Calculated properties

[PET-OMat-S+D3(BJ) (machine-learned potential)] Cs2MnF6 (space group Fm-3m): average volume per atom = 20.5 Å³ per atom
[PET-OMat-S+D3(BJ) (machine-learned potential)] RbAgIn2Br8 (space group P-1): average volume per atom = 30.9 Å³ per atom
[r2SCAN] NaRhO2 (space group R-3m): average volume per atom = 10.7 Å³ per atom [experimental value: volume 10.75 Å³/atom (diffraction)]
[LDA] SrCa3Zn2W2O12 (space group P1): average volume per atom = 11.5 Å³ per atom
[r2SCAN+D3(BJ)] TiSn2S6 (space group C2/m): average volume per atom = 21.9 Å³ per atom
[PBEsol] ScTlSe2 (space group R-3m): average volume per atom = 25.0 Å³ per atom
[PET-OMAD-S+D3(BJ) (machine-learned potential)] CdMgCl4 (space group C2/m): average volume per atom = 22.2 Å³ per atom
[BLYP] Pb2SeTe (space group R-3m): average volume per atom = 35.5 Å³ per atom
[GFN1-xTB (tight binding)] NaAg4Cl5 (space group P-1): average volume per atom = 20.7 Å³ per atom
[r2SCAN] NaLi3I4 (space group Pm-3m): average volume per atom = 29.0 Å³ per atom
[rVV10] ZrPtSb2Br2 (space group Pm): average volume per atom = 27.2 Å³ per atom
[PET-OMat-S (machine-learned potential)] TlSe-type TlS: average volume per atom = 27.7 Å³ per atom [experimental value: volume 25.76 Å³/atom (diffraction)]
[PET-MAD-S 1.6 (machine-learned potential)] Ga5P4As (space group Cm): average volume per atom = 20.7 Å³ per atom
[SevenNet-0 (machine-learned potential)] Sn2SiGe (space group Imm2): average volume per atom = 28.8 Å³ per atom
[PBE] InGaO3 (space group R3c): average volume per atom = 11.7 Å³ per atom [experimental value: InGaO3 (P63/mmc): volume 11.42 Å³/atom (diffraction)]
[PBEsol] c-Si: average volume per atom = 20.1 Å³ per atom [experimental value: volume 20.02 Å³/atom (diffraction)]
[PBE] NaLi2Ag2F5 (space group Imm2): average volume per atom = 12.8 Å³ per atom
[PBE] α-MnSO4: average volume per atom = 12.6 Å³ per atom [experimental value: volume 12.09 Å³/atom (diffraction)]
[r2SCAN] Mg2HgZnO4 (space group Amm2): average volume per atom = 13.7 Å³ per atom
[MACE-MPA-0 (machine-learned potential)] ZnCd3O4 (space group Pm-3m): average volume per atom = 12.9 Å³ per atom
[PET-OMAD-S+D3(BJ) (machine-learned potential)] ScBiSb2Te6 (space group Cm): average volume per atom = 29.5 Å³ per atom
[PBEsol] MnNi3Ti2O8 (space group R-3m): average volume per atom = 10.3 Å³ per atom
[MACE-MPA-0 (machine-learned potential)] TaNbP2O10 (space group P4mm): average volume per atom = 12.5 Å³ per atom
[PBE] Ga2AlBP4 (space group Pm): average volume per atom = 18.3 Å³ per atom
[PBEsol] Li5In4 (space group P-3m1): average volume per atom = 18.8 Å³ per atom
[PBEsol] Ti2TaPd3Si2Ge (space group Pm): average volume per atom = 14.8 Å³ per atom
[PBEsol] Ge2Sb2S5 (space group Cm): average volume per atom = 22.3 Å³ per atom
[r2SCAN] Sc4AlN5 (space group Immm): average volume per atom = 10.9 Å³ per atom
[SevenNet-l3i5 (machine-learned potential)] Hf2NbN3 (space group Immm): average volume per atom = 11.5 Å³ per atom
[r2SCAN] Sn2SiGe3N8 (space group Pm): average volume per atom = 13.1 Å³ per atom
[PET-OMat-S+D3(BJ) (machine-learned potential)] InGaSeS (space group P3m1): average volume per atom = 25.4 Å³ per atom
[PBE] Mg4CdO5 (space group R-3m): average volume per atom = 10.4 Å³ per atom